Calculated properties

Calculations on potassium perchlorate in I4$_{1}$/a with r2SCAN yield a V/N of 15 A^3/atom. In experiments on KClO4 (Pnma), the volume is 14.80 Å³/atom (120 K, diffraction).
Calculations on lanthanum iodide in P6$_{3}$/m with r2SCAN+rVV10 yield a V/N of 40 A^3/atom.
Calculations on cesium ferrate in P$\bar{3}$m1 with r2SCAN+rVV10 yield a V/N of 21 A^3/atom.
With r2SCAN+rVV10, we obtain for rubidium copper chloride (RbCuCl$_{2}$) in C2/m a V/N of 27 A^3/atom.
Calculations on intermetallic HoRhBi in Pnma with PBE yield a V/N of 23 A^3/atom.
Calculations on thorium disulfide in P$\bar{6}$2m with r2SCAN yield a V/N of 22 A^3/atom. In the lab, ThS2 (Pnma) shows a volume of 22.29 Å³/atom (diffraction).
Calculations on intermetallic LaMgZn in P$\bar{6}$2m with PBE yield a V/N of 25 A^3/atom.
Calculations on lithium zinc sulfide (Li$_{2}$ZnS$_{2}$) in P$\bar{4}$m2 with r2SCAN+rVV10 yield a V/N of 17 A^3/atom.
Calculations on Zr6PbBi in C2 with r2SCAN yield a V/N of 24 A^3/atom.
With r2SCAN, we obtain for zirconium copper telluride (Zr$_{7}$Cu$_{2}$Te$_{2}$) in C2/m (spin polarization neglected) a V/N of 21 A^3/atom.
Calculations on FeTi2O6 in Fddd with r2SCAN+U yield a V/N of 11 A^3/atom.
With r2SCAN, we obtain for CuSO4 in P-1 a V/N of 13 A^3/atom. Experimentally, CuSO4 (Pnma) has a volume of 11.36 Å³/atom (diffraction).
Calculations on GdTi2B6 in P6/mmm with r2SCAN yield a V/N of 10 A^3/atom.
With r2SCAN, we obtain for sulvanite-type copper tantalum selenide in P$\bar{4}$3m a V/N of 23 A^3/atom.
Calculations on B$_{2}$O$_{6}$VW in R$\bar{3}$ with r2SCAN+U yield a V/N of 10 A^3/atom.
With r2SCAN, we obtain for BaAl(BO3)F2 in P63/m a V/N of 12 A^3/atom. In experiments on it, the volume is 12.12 Å³/atom (diffraction).